* Ni4Si3Ge (Pm): SevenNet-l3i5 (machine-learned potential) V/N 13 Å3/atom
* TaVC2 (P-6m2): SevenNet-l3i5 (machine-learned potential) V/N 11 Å3/atom
* Ni2GeSi (P21/m, no. 11): MACE-MPA-0 (machine-learned potential) V/N 13 Å3/atom
* 2H-CuGaO2: MACE-MPA-0 (machine-learned potential) V/N 11 Å3/atom; vs measured: CuGaO2 (R-3m): volume 11.32 Å³/atom (diffraction)
* A15 Nb3Ge (Pm-3n): r2SCAN V/N 17 Å3/atom; vs measured: volume 17.25 Å³/atom (diffraction)
* B2 MgAu (Pm-3m): SevenNet-l3i5 (machine-learned potential) V/N 18 Å3/atom; vs measured: volume 17.31 Å³/atom (diffraction)
* TiN (titanium nitride): PBEsol V/N 9 Å3/atom; vs measured: volume 9.49 Å³/atom (diffraction)
* WMoSe2S2 (P-6m2, no. 187), 2 + 2 superlattice: PBE+D3(BJ) V/N 19 Å3/atom
* LaGdPt2Bi2 intermetallic (P-4m2, no. 115), 1 + 1 superlattice: PET-OMat-S (machine-learned potential) V/N 27 Å3/atom
* SnGe3Te2Se2 (R3m, no. 160), 2 + 2 superlattice: PBEsol V/N 25 Å3/atom
* CaMgCd2Cl8 (P2/m), 1 + 1 superlattice: PBE+D3(BJ) V/N 25 Å3/atom
* A-type Sc2O3: PBE V/N 11 Å3/atom; vs measured: Sc2O3 (Ia-3): volume 11.89 Å³/atom (296 K, diffraction)
* AgPt (P4/mmm), 1 + 1 superlattice: EAM (force field) V/N 15 Å3/atom
* TaWCN (P3m1), 1 + 1 superlattice: PET-OMat-S (machine-learned potential) V/N 13 Å3/atom
* Zn2SeTe (P3m1, no. 156): PBEsol V/N 25 Å3/atom
* TaV (Cmmm), 1 + 1 superlattice: PBEsol V/N 16 Å3/atom
* Zn4S2TeSe (P-4m2, no. 115), 3 + 3 superlattice: Stillinger-Weber (force field) V/N 23 Å3/atom
* ZrSnGeSiO8 (Pm, no. 6), 2 + 2 superlattice: SevenNet-0 (machine-learned potential) V/N 11 Å3/atom
* TaWMo intermetallic (Fmm2, no. 42): SevenNet-l3i5 (machine-learned potential) V/N 17 Å3/atom
* MgZnCd2Se4 (magnesium zinc cadmium selenide) (Pc, no. 7), 2 + 2 superlattice: PBE V/N 27 Å3/atom
* Mg6SSe5 (Cm, no. 8): PBE V/N 26 Å3/atom
* GaAlCO (P3m1): PBEsol V/N 12 Å3/atom
* Be2YNbSi2 (P-3m1): r2SCAN V/N 15 Å3/atom
* In2PBr (Pmn21, no. 31): SevenNet-0 (machine-learned potential) (remark: doubtful: it relaxed to a cell whose proportions differ from the given one's by over 8%) V/N 29 Å3/atom